Simulation summary

compound & space group & case & functional & remark & theoretical lowest direct bandgap [eV] & measured \\
\hline
LaY3O6 & P3m1, trigonal & (11-20) face, 5.6 Å film & HSE06+D3(BJ) & - & 3.672 & - \\
NaGe2N3 & Cmc21, orthorhombic & - & HSE06@PBE & - & 3.726 & - \\
MgCd2Te3 & P3m1, trigonal & (11-20) face, 9.3 Å film & GGA-PBE & - & 1.705 & - \\
zirconium orthogermanate & I41/a, tetragonal & (001) face, 10.5 Å film & GGA-PBE & - & 3.776 & - \\
In3GaTe2Se2 & C2, monoclinic & (100) face, 8.1 Å film & HSE & doubtful: the cells may differ in a second way, such as a distortion that only some of them made, so their differences needn't come from the stated change & 1.482 & - \\
beta-Y2Si2O7 & C2/m & (110) surface, 16.3 Å film & GGA-PBE & - & 4.243 & - \\
PbSnSSe & R3m, rhombohedral & - & r2SCAN+rVV10 & - & 0.218 & - \\
InAlZnO4 & R3m, rhombohedral & (11-20) face, 6.6 Å film & r²SCAN & - & 2.416 & - \\
silicon dioxide & P21, monoclinic & (100) face, 4.4 Å film & PBE0@PBE & - & 7.996 & bulk SiO2 (P42/mnm): optical gap 8.75 eV (single crystal, 290 K, optical absorption threshold) \\
Na3LiAgCl3Br2 & Imm2, orthorhombic & (100) face, 6.0 Å film & HSE & - & 2.955 & - \\
Ga2SeS & P63mc & sheet, 2 layers & HSE06@PBE & - & 2.527 & - \\
W2MoS6 & Cm, monoclinic & ultrathin sheet, 2 layers & HSE06@PBE & - & 2.292 & - \\
3R-tungsten disulphide & - & ultrathin sheet, 2 layers & HSE06@PBE & - & 2.358 & bulk WS2 (3R, R3m): smallest direct gap 2.06 eV (77 K, A exciton transition energy, exciton binding not added) \\
InGaAl2Sb4 & Cm, monoclinic & (010) face, 11.0 Å film & revPBE+D3 & - & 0.808 & - \\
CsI & - & (001) film, about 8 Å thick, with Tl for the outermost Cs & GGA-PBEsol & - & 2.995 & - \\
ferroelectric orthorhombic zirconium oxide & - & (100) face, 10.6 Å film & GGA-PBEsol & - & 3.665 & bulk ZrO2 (monoclinic, P21/c): smallest direct gap 5.3 eV (electron energy loss spectroscopy) \\